Computed values

- Nb: GGA-PBEsol density 8.822 g/cm³, mean distance to the nearest neighbour 2.832 Å, lattice constant a 3.270 Å, mean distance from the Nb site to its 8 nearest neighbours 2.832 Å; vs measured: density = 8.57 g/cm³ (cubic, 298 K), a = 3.3 Å (body-centred cubic, 300 K, X-ray diffraction)
- rhombohedral KAsF₆, uniaxially strained by -1.5% along [11-20]: HSE06@PBE computed smallest direct gap 7.264 eV
- ordered CdSe₀.₅Te₀.₅ (P3m1): GGA-PBE (remark: doubtful: it includes the strain energy of another functional's geometry) energy relative to the Cm structure 2.60 meV/atom
- HfWMo₂N₄ (P2/m): GGA-PBE density of states within about 0.2 eV of the Fermi level 0.452 states/eV per atom, shear modulus (Hill average) 198.8 GPa, Young's modulus (Hill average) 495.7 GPa, Poisson's ratio (Hill average) 0.247, longitudinal speed of sound in a polycrystal 7.016 km/s, transverse speed of sound in a polycrystal 4.069 km/s
- ordered InP₀.₅As₀.₅ (R3m), biaxial ε∥ = +2.4%, (0001) plane: PW91 (remark: doubtful: the gap is so narrow that the bands may be crossed or inverted) computed band gap 0.04 eV
- WMoO6 (P4/mmm): GGA-PBE volume 14.0 Å³ per atom
- Pb₂AsNbO₆ (Pmm2): r²SCAN density 7.568 g/cm³, mean distance to the nearest neighbour 1.989 Å, lattice constant a 4.048 Å, lattice constant b 8.168 Å, lattice constant c 4.501 Å, mean distance from the As site to its 5 nearest neighbours 2.070 Å
- HfZrSe4, sheet, +3% uniaxial strain along a shortest lattice vector: DFT-LDA (remark: doubtful: the gap is so narrow that the bands may be inverted) electron effective mass 0.28 electron masses
- ordered CdSe₀.₈Te₀.₂ (I-4m2): GGA-PBEsol hole mass (harmonic mean over directions) 0.121 m_e
- TaSbO₅ (Pm): GGA-PBE (remark: doubtful: it includes the strain energy of another functional's geometry) formation energy -2.02 eV per atom
- ordered In₀.₃₇₅Ga₀.₆₂₅Sb (Pm), uniaxially strained by -0.5% along [001]: GGA-PBE lattice constant a 7.828 Å, lattice constant b 4.514 Å, lattice constant c 14.88 Å, density 5.348 g/cm³, mean distance to the nearest neighbour 2.720 Å, shortest distance from Ga to its first shell of neighbours 2.664 Å
- L12 Fe3Al (Pm-3m), spins ferromagnetic: DFT-LDA (remark: doubtful: it includes the strain energy of another functional's geometry) formation energy -0.17 eV per atom; vs measured: Fe3Al (Fm-3m): formation enthalpy = -78 kJ/mol (assessed experimental data)